crystal, symmetry, case, method, remark, result, experiment
ordered Ga0.5Al0.5N, P3m1, uniaxially strained by -1.5% along [0001], LDA, -, calculated direct band gap 2.914 eV, -
SrMgOS, R3m, under an applied pressure of 12 GPa, PBE, -, calculated direct band gap 2.508 eV, -
Al2O3, R-3, -, LAK, -, calculated direct band gap 6.801 eV, "Al2O3 (α, R-3c): band gap = 8.8 eV (300 K)"
ScInSe2Te, -, "sheet, at the lattice parameters of ScAsSe2Te", PBE, doubtful: the gap is so narrow that the bands may be crossed or inverted, calculated direct band gap 1.188 eV, -
KBiO2, P4mm, -, PBE+D3(BJ), -, calculated direct band gap 1.169 eV, -
α-Si3N4, P31c, sheared by +4.5% between the [11-20] and [0001] axes, PBE, -, calculated direct band gap 4.627 eV, "unstrained Si3N4 (P31c): optical gap = 5.6 eV (powder, diffuse reflectance edge)"
wurtzite GaAs, P63mc, +0.75% biaxial strain in the (0001) plane, HSE06, -, calculated direct band gap 1.221 eV, "unstrained GaAs (zincblende, F-43m): band gap = 1.43 eV"
Mg3CdZn2O6, P3m1, uniaxially strained by +0.5% along [11-20], PBE+D3(BJ), -, calculated direct band gap 0.625 eV, -
HfTi2O6, P-3m1, -, PBEsol, -, calculated direct band gap 1.690 eV, -
FePS3, C2/m, -2.4% biaxial strain in the (001) plane, HSE06, not the ground state, calculated direct band gap 2.694 eV; largest local magnetic moment (spin contribution) 3.484 μB, "unstrained FePS3 (monoclinic layered, C2/m): ordered moment = 4.52 μB (single crystal, for Fe, 2 K, single-crystal neutron diffraction)"
ordered ZnS0.2Se0.6Te0.2, Imm2, -, HSE06, -, calculated direct band gap 2.194 eV, -
layered hexagonal AlN, -, relaxed from P63/mmc, HSE06@PBE, -, calculated direct band gap 4.518 eV, "AlN (F-43m): smallest direct gap = 5.93 eV (film, spectroscopic ellipsometry)"